Calculated properties

[GGA-PBEsol] sulvanite Cu3VS4 [P-43m]: lowest optical phonon at the zone centre (negative if imaginary) = 95.11 cm⁻¹, mean electronic relative permittivity = 7.569, long-wavelength refractive index (mean over directions) = 2.751, birefringence (extraordinary less ordinary index) = 0.000
[HSE06+D3(BJ)] MgZnO2 [R-3m], +1% uniaxial strain along [11-20]: theoretical smallest direct gap = 4.000 eV; vs lab value: MgZnO2 (alloy, P63mc): band gap = 4.5 eV (film)
[GGA-PBEsol] VNbAs2Cl2 [P2/m], +1% biaxial strain in the (010) plane: longest distance from Cl to its first shell of neighbours = 2.493 Å, strain normal to the (010) plane = -0.676 %
[PBE+D4] MgO [P63mc], on the lattice of ZnO: electron effective mass = 0.34 electron masses